DFT results

Task: estimate the DFT-r2SCAN result for a 2D form of GeSb₂STe₃ (-1.5% in-plane uniaxial strain perpendicular to the shortest lattice vector) (remark: doubtful).
Answer: distance from sulfur to the closest atom in its first coordination shell 2.601 Å and distance from S to its farthest first-shell neighbor 2.747 Å

Q: What does DFT-r2SCAN give for TlSbO3 (R-3)?
A: The mass density is 6.883 g cm⁻³, the average nearest-neighbor distance is 2.108 Å, the a is 5.332 Å, the unit-cell edge length c is 22.00 Å and the average Tl-site bond length (6 nearest neighbors) is 3.091 Å.
In the lab, it shows a = 5.315, c = 21.514 Å (powder, X-ray diffraction).

Task: estimate the DFT (LDA) result for CrTa₃O₈ (Immm).
Answer: net spin moment 0.22 μ_B/atom

Task: estimate the MACE-MPA-0+D3(BJ) (machine-learned potential) result for TaSrSbO₆ (F4̄3m).
Answer: average volume per atom 13.8 Å3/atom

Q: What does DFT-PBE give for NiTb₃Ge₂ (Pnma)?
A: The average volume per atom is 22.6 Å3/atom.

Task: estimate the DFT-PBE result for MoNbN₂ (P3̄m1) (+3% uniaxial strain parallel to [0001]).
Answer: density of states within about 0.2 eV of the Fermi energy 0.425 states/eV per atom and tension-positive uniaxial stress 19.51 GPa

Task: estimate the DFT-PBEsol result for OsLiO₃ (R3̄c).
Answer: bulk modulus 188 GPa

Q: What does PBE+D3(BJ) give for WS₂ (P6₃/mmc) (+1.2% biaxial strain parallel to (0001))?
A: The lowest optical-branch frequency at the BZ center (negative for an imaginary mode) is 29.49 cm⁻¹, the direction-averaged optical dielectric constant is 11.74 and the mean long-wavelength refractive index is 3.427.
As measured, unstrained WS2 (3R, R3m) has an electronic permittivity of 6.8 (along c, from reflectance at 0.83 um, at liquid-nitrogen temperature). As measured, unstrained WS2 (layered, uniaxial, P63/mmc) has a refractive index of 2.44 (at 1550 nm, along c, spectroscopic ellipsometry).

Q: What does DFT-r2SCAN give for HfO₂ (Pca2₁) (-1% uniaxial strain parallel to [100])?
A: The calculated energy band gap is 4.85 eV.
Experiment gives HfO2 (phase not stated) a band gap of 5.6 eV (approximate, gate dielectric).

Task: estimate the DFT-PBEsol result for HfTi8 (Amm2) (+2% biaxial strain in the (001) plane).
Answer: a 2.883 Å, b-axis length 4.644 Å, unit-cell edge length c 23.37 Å, mass density 5.960 g cm⁻³, average nearest-neighbor distance 2.684 Å and distance from hafnium to the closest atom in its first coordination shell 2.664 Å

Task: estimate the DFT-PBEsol result for a sheet of InS (-0.75% uniaxial strain in its plane, at right angles to a shortest lattice vector).
Answer: electron effective mass m* 0.24 m_e

Task: estimate the DFT-PBEsol result for NiFeCa₂O₆ (P4/mmm).
Answer: formation enthalpy -1.86 eV atom⁻¹

Q: What does DFT-PBEsol give for ZrHfO₄ (P4̄m2) (uniaxial [001] strain of +2.4%, laterally clamped)?
A: The average nearest-neighbor distance is 2.060 Å, the distance from oxygen to the closest atom in its first coordination shell is 2.054 Å and the distance from O to its farthest first-shell neighbor is 2.065 Å.

Task: estimate the PET-MAD-S 1.6 (machine-learned potential) result for Si₃Ge₇ (Cm).
Answer: bulk modulus 71 GPa

Q: What does DFT (LDA) give for FeLuTe₃ (Pm3̄m) (using the LaFeTe₃ cell parameters) (remark: doubtful)?
A: The net spin moment is 0.39 μ_B/atom.

Q: What does DFT (LDA) give for BeGeN₂ (P6̄m2) (remark: doubtful; without LO-TO splitting)?
A: The ω_max(Γ) is 953 cm⁻¹.

Q: What does PET-OMAD-S (machine-learned potential) give for Bi₃In₅ (I4/mcm) (-1% uniaxial strain parallel to [110])?
A: The average volume per atom is 27.9 Å3/atom.

Q: What does HSE06@PBE give for a sheet of Mo3SSe3Te2 (-0.5% biaxial strain in its plane)?
A: The calculated energy band gap is 1.95 eV.

Q: What does DFT-PBEsol give for HgMgH₃F (Amm2) (under 4 GPa)?
A: The distance from H to its farthest first-shell neighbor is 2.046 Å and the volume change is -7.870 %.

Q: What does PET-OMat-S (machine-learned potential) give for Y3C2Br (P-3m1) (-0.75% biaxial strain in the (0001) plane) (remark: without LO-TO splitting)?
A: The ω_max(Γ) is 521 cm⁻¹.

Task: estimate the DFT-PBE result for Nb₂CN (Imma) (uniaxial [100] strain of +1%, laterally clamped).
Answer: strain-induced change in total energy 1.864 meV/atom and tension-positive uniaxial stress 5.225 GPa

Q: What does DFT-PBE give for Co3NiSi8 (Pm-3m) (-1.5% biaxial strain in the (110) plane)?
A: The average volume per atom is 12.7 Å3/atom.

Q: What does DFT (LDA) give for Zr4Pt3NiGe4 (R3m)?
A: The calculated smallest valence-to-conduction band gap at the same k-point is 1.282 eV.

Task: estimate the DFT-PBEsol result for Nb₂Si₃C₅ (R3m) (+1% uniaxial strain parallel to [0001]).
Answer: average volume per atom 11.9 Å3/atom